Simulation summary

crystal  symmetry  case  method  result  experimental value
PbSe2  Pa-3  -  r2SCAN+rVV10  calculated lowest direct bandgap 0.81 eV  -
Fe3Sb7O14Br2  R3  -  r2SCAN+U+rVV10, by a search for non-collinear orders  net moment μ_net with unconstrained spin directions 0.00 μB per formula unit  -
LaNbS3  Pnma  -  r2SCAN linear response  paramagnetic Curie temperature θ_p from linear-response theory -116 K  -
SrZnS2  P63mc  -  DFT-r2SCAN  magnetic moment 0.00 μ_B/atom  -
VO2  Pca21  bands: r2scan, kelvin: 600  r2SCAN+DMFT on the frontier bands at 600 K  z component of the instantaneous local moment in frontier-band DMFT 1.01 Bohr magnetons  -
Al5C4  R3m  no spin  DFT-r2SCAN  ΔE_f -0.06 eV/atom  -
ZrSnGe  C2/m  -  DFT-r2SCAN  density 7.39 g/cm³; formation energy ΔE_cp relative to the most competing phases 69 meV per atom; cohesive energy of the solid 4.79 eV/atom; density of states at the Fermi level 0.32 per eV per atom  -
Zr2PtSb4  P-4m2  -  r2SCAN+rVV10  magnetic moment 0.00 μ_B/atom  -
KNaBa2S3  R3m  -  r2SCAN+rVV10  magnetic moment 0.00 μ_B/atom  -
Zn4As2Se  C2  -  r2SCAN+rVV10  volume 20.8 Å^3/atom  -
Mg3Au2Al5  C2/m  -  DFT-r2SCAN  density 5.52 g/cm³; formation energy ΔE_cp relative to the most competing phases 18 meV per atom; cohesive energy of the solid 3.30 eV/atom; density of states at the Fermi level 0.31 per eV per atom  -
LuVGe  I4/mmm  -  DFT-r2SCAN  magnetic moment 0.00 μ_B/atom  -
La3As4  C2/m  -  r2SCAN+rVV10  volume 28.4 Å^3/atom  -
FeF3  P41212  -  r2SCAN+U  volume 14.8 Å^3/atom  FeF3 (R-3c): volume 12.98 Å³/atom (diffraction)
NiGe3  Cmce  -  DFT-r2SCAN  density 7.35 g/cm³; formation energy ΔE_cp relative to the most competing phases 196 meV per atom; cohesive energy of the solid 4.01 eV/atom; density of states at the Fermi level 0.34 per eV per atom  -
Li3AlF6  R3  -  GW (G₀W₀@r2SCAN)  calculated energy gap 14.33 eV  -